DFT results

Compound, Space group, System, expt., Functional, Remark, Result
BiNaO₆Sn₂, "R3, No. 146", -, -, PBEsol, -, lattice constant a 5.668 Å; lattice constant c 14.04 Å
TiVC2, R-3m, "(10-10) surface, 4.3 Å film", -, PBE, -, density of states within about 0.2 eV of the Fermi level 0.636 states/eV per atom
Cl₂I₂MnNi, "Cm, No. 8", "2D sheet, layer count 1", -, LDA, -, largest spin moment on one atom 4.425 μB
Ba2CaF6, P-3m1, "(11-20) surface, 8.5 Å film", -, PBEsol, -, mean distance to the nearest neighbour 2.410 Å; distance between the film's outermost nuclei 6.447 Å; shortest distance between two atoms 2.236 Å
As₂Bi₂Se₃Te₃, -, 2D sheet, -, PBEsol, doubtful, ionization energy 5.78 eV
zinc diiodide, -, "Se substitutional on I in a sheet, 1 out of 24", -, LDA, -, net spin moment of the cell 1 μB; largest spin moment on one atom 0.651 μB
Al₃As₂In₃P₃Sb, "Cm, No. 8", -, -, PBEsol, -, density 4.364 g/cm³; mean distance to the nearest neighbour 2.452 Å; lattice constant a 15.30 Å; lattice constant b 4.141 Å; lattice constant c 9.853 Å; β of the conventional cell 105.7 °
Mo₂SSe₂Te, "P3m1, No. 156", -, -, PBE+D3(BJ), -, lattice constant a 3.293 Å; lattice constant c 12.80 Å
HfIr₃, "Pm3̄m, No. 221", "Pt substitutional on Ir, 1 out of 24", -, PBE, -, lattice constant a 3.966 Å; mean distance from the doped site to its 12 nearest neighbours 2.815 Å; change in volume per atom 0.146 %
K2TaNbO6, Fm-3m, -, -, PBEsol, -, lattice constant a 7.973 Å
ordered Sn₀.₅Si₀.₅O₂, "I4̄, No. 82", "(100) facet, 13.1 Å thick film", -, HSEsol, -, theoretical smallest direct gap 4.209 eV
Cu₂Si₂Th, "I4/mmm, No. 139", "(100) facet, 8.2 Å thick film", -, PBEsol, -, density of states within about 0.2 eV of the Fermi level 0.488 states/eV per atom
alpha-GeSe, Pnma, "sheet, 2 layers", "GeSe (Pnma): smallest direct gap 1.52 eV (nanostructure, 4 layers, diffuse reflectance)", PBE0@PBE, -, theoretical smallest direct gap 1.938 eV
C₃Ga₄, "R3̄m, No. 166", -, -, PET-OMAD-S (machine-learned potential), without LO-TO splitting, highest zone-center phonon 663 cm⁻¹
AgAlCoPt, "F4̄3m, No. 216", "(110) facet, 6.4 Å thick film", -, PBEsol, -, mean distance to the nearest neighbour 2.533 Å; distance between the film's outermost nuclei 4.942 Å; shortest distance between two atoms 2.492 Å
NbO₄W, "P6̄m2, No. 187", -, -, r2SCAN, doubtful, density of states within about 0.4 eV of the Fermi level 0.326 states/eV per atom